Computed values

Task: estimate the PBEsol result for Sc$_3$Ag$_2$Zn [P4/mmm].
Answer: formation energy -0.3 eV per atom

Task: estimate the LDA result for Ra$_2$ZnSO$_6$ [Fm$\bar{3}$m].
Answer: formation energy -2.0 eV per atom

Task: estimate the RPA@r2SCAN result for Ti$_2$Ag [I4/mmm].
Answer: formation energy -0.1 eV per atom
Experimentally, it has a formation enthalpy of -6.901 kJ/mol (powder, direct synthesis calorimetry).

Q: What does PBEsol give for CaCu$_5$ [F$\bar{4}$3m]?
A: The formation energy is 0.0 eV per atom.

Task: estimate the PBEsol result for NbPt [P4/mmm].
Answer: formation energy -0.7 eV per atom

Task: estimate the LDA result for Sb$_4$Te$_4$SeS [P2/m].
Answer: formation energy -0.2 eV per atom

Task: estimate the PET-OMat-S (machine-learned potential) result for GaSeS [Pmna].
Answer: formation energy -0.5 eV per atom

Q: What does r2SCAN+SOC give for Zr$_2$TaC$_2$ [C2/c]?
A: The formation energy is -0.9 eV per atom.

Q: What does r2SCAN+rVV10 give for Mo$_2$STe$_3$ [P$\bar{3}$m1]?
A: The formation energy is -0.4 eV per atom.

Task: estimate the PBEsol result for In3Al2Sb5 [Cm].
Answer: formation energy -0.1 eV per atom

Q: What does SCAN give for CsScSe2 [R3m] (remark: doubtful: it includes the strain energy of another functional's geometry)?
A: The formation energy is -1.8 eV per atom.

Task: estimate the SevenNet-l3i5 (machine-learned potential) result for Hf$_2$N$_2$O [I4/mmm].
Answer: formation energy -2.3 eV per atom

Q: What does r2SCAN+D3(BJ)-ATM give for Sr$_2$Ga$_2$O$_5$ [C2/m]?
A: The formation energy is -2.5 eV per atom.

Task: estimate the PBEsol result for TaMo$_5$Pt$_2$ [P$\bar{4}$m2].
Answer: formation energy -0.2 eV per atom

Q: What does rSCAN give for HfPtRhIn [F$\bar{4}$3m] (remark: doubtful: it includes the strain energy of another functional's geometry)?
A: The formation energy is -0.9 eV per atom.

Task: estimate the PBEsol+D3(BJ) result for Rb$_2$SF$_4$Cl$_2$ [I4/m] (remark: doubtful: it includes the strain energy of another functional's geometry).
Answer: formation energy -1.9 eV per atom